r²SCAN+D4 predicts that ordered Ta$_{1.5}$Nb$_{0.5}$Se (P4mm, #99) has an incompressibility of 78 GPa.
r²SCAN gives Y$_2$CdTe (Cmcm, #63) a ρ$_{calc}$ of 6.13 g cm⁻³, an energy relative to competing phases of 13 meV per atom, a cohesive energy per atom of 3.86 eV per atom and a density of states at the Fermi level of 0.61 per eV per atom.
r²SCAN gives LaFe2Ge2 (I4/mmm) an enthalpy of formation of -0.44 eV per atom.
r²SCAN+rVV10 gives Ni$_5$AsSe$_2$ (I4/mmm, #139) (remark: the magnetic order is undecided) a highest magnetic moment on any atom of 0.20 μB, a net magnetization of 0.09 T, a magnitude of the spin polarization at the Fermi level of 24 % and an energy of the lowest non-ferromagnetic order relative to the ferromagnetic state of 1 meV per magnetic atom.
In experiments on SrS (Fm-3m), the volume is 27.14 Å³/atom (diffraction). r²SCAN+rVV10 gives rock-salt SrS (Fm-3m) a mean atomic volume of 27.2 Å^3/atom.
the RPA on formation and cohesion (on r²SCAN's orbitals) gives Zr3PbO (Cmcm) (remark: from hcp Zr) a compound formation energy from RPA total energies of -1.24 eV per atom.
In experiments on TlGaSe2 (C2/c), the band gap is 1.93 eV (indirect). r²SCAN predicts that TlGaSe$_2$ (I4/mcm, #140) has a computed bandgap energy of 0.85 eV.
r²SCAN predicts that the (10$\bar{1}$0) facet of CaNi$_3$ (R$\bar{3}$m, #166) has a surface formation energy of 1.52 J/m².